Simulation summary

crystal & symmetry & theory & cell volume per atom [Å³ per atom] & observed \\
\hline
Ti-Fe-Zn-Sn compound Ti3Fe5ZnSn3 & No. 156 & r2SCAN+rVV10 & 14.5 & - \\
Mo2NiP3 & P63/mmc & DFT-r2SCAN & 13.7 & - \\
Sr-Ag-Sn compound SrAg2Sn2 & No. 139 & DFT-r2SCAN & 25.7 & volume = 25.58 Å³/atom (diffraction) \\
Sm3Si6N11 & No. 100 & DFT-r2SCAN & 12.2 & - \\
lanthanum copper oxide LaCu2O4 & No. 15 & r2SCAN+U & 12.1 & - \\
BeGeP2 & No. 115 & DFT-r2SCAN & 17.5 & - \\
Sc4As3Te & No. 194 & DFT-r2SCAN & 21.6 & - \\
Be2InGa3Sn2As8 & P-4 & DFT-r2SCAN & 23.2 & - \\